| crystal | space group | expt. | method | result |
|---|---|---|---|---|
| F6LaOTa | #4 | - | HSE | calculated Eg (direct) 6.73 eV |
| Ba2BiO6P | #36 | - | HSE | calculated Eg (direct) 4.14 eV |
| F8Ge3 | #14 | - | HSE | calculated Eg (direct) 5.88 eV; calculated band gap in the presence of spin-orbit coupling 5.87 eV |
| Mg2TaN3 | C2/m | - | HSE | calculated Eg (direct) 2.57 eV; mass density 7.26 g/cm^3; ΔE vs. competing phases -193 meV/atom |
| scheelite O4SrW | #88 | density 6.35 g/cm³ (scheelite, calculated from X-ray cell) | HSE | calculated Eg (direct) 6.18 eV; calculated band gap in the presence of spin-orbit coupling 6.13 eV; mass density 6.27 g/cm^3; ΔE vs. competing phases -124 meV/atom |
| O8W2Zr | #198 | optical gap 4.0 eV (at an unstated temperature) | HSE | calculated Eg (direct) 5.27 eV |
| O3TeTl2 | #147 | - | HSE | calculated Eg (direct) 3.16 eV; calculated band gap in the presence of spin-orbit coupling 2.64 eV |
| Cs2CuNbOTe3 | #14 | - | HSE | calculated Eg (direct) 2.20 eV; calculated band gap in the presence of spin-orbit coupling 2.12 eV |
| La2S2Te | #122 | - | HSE | calculated Eg (direct) 2.02 eV |
| Cu4K3NaSe4 | #99 | - | HSE | calculated Eg (direct) 1.02 eV; calculated band gap in the presence of spin-orbit coupling 0.94 eV |
| HgMg3Se4 | #215 | - | HSE | calculated Eg (direct) 2.33 eV; calculated band gap in the presence of spin-orbit coupling 2.20 eV |
| CuLiO6P2 | #15 | - | HSE | calculated Eg (direct) 3.93 eV |
| CsCuS3Te | #12 | - | r²SCAN+rVV10 | calculated Eg (direct) 1.44 eV |
| AsGaO8Zr2 | #82 | - | HSE | calculated Eg (direct) 5.43 eV |
| 27R-CSi | - | density 3.21 g/cm³ (27R); CSi (cubic, F-43m): smallest direct gap 6.0 eV (300 K) | HSE | calculated Eg (direct) 4.20 eV; mass density 3.24 g/cm^3; ΔE vs. competing phases -276 meV/atom |
| Ga2Te3 | #82 | Ga2Te3 (defect zincblende, F-43m): band gap 1.35 eV | HSE | calculated Eg (direct) 0.51 eV; calculated band gap in the presence of spin-orbit coupling 0.32 eV |
| AgBa2O6Re | #87 | - | HSE | calculated Eg (direct) 2.61 eV; calculated band gap in the presence of spin-orbit coupling 2.41 eV |
| Y3OsO7 | Cmcm | - | HSE | calculated Eg (direct) 2.43 eV |
| CaSe2 | Pa-3 | - | r²SCAN+rVV10 | calculated Eg (direct) 2.41 eV |
| Ba4HfO10Pu2 | #14 | - | HSE | calculated Eg (direct) 2.70 eV; calculated band gap in the presence of spin-orbit coupling 2.55 eV |
| CdO2Sr | #166 | - | HSE | calculated Eg (direct) 3.65 eV; calculated band gap in the presence of spin-orbit coupling 3.17 eV; mass density 6.50 g/cm^3; ΔE vs. competing phases 23 meV/atom |
| As2Pt | #205 | band gap 0.55 eV | HSE | calculated Eg (direct) 1.44 eV; calculated band gap in the presence of spin-orbit coupling 0.64 eV |
| tuite (Ca3O8P2) | - | - | HSE | calculated Eg (direct) 7.48 eV |
| Na7O2(PO4) | Pna21 | - | HSE | calculated Eg (direct) 3.70 eV |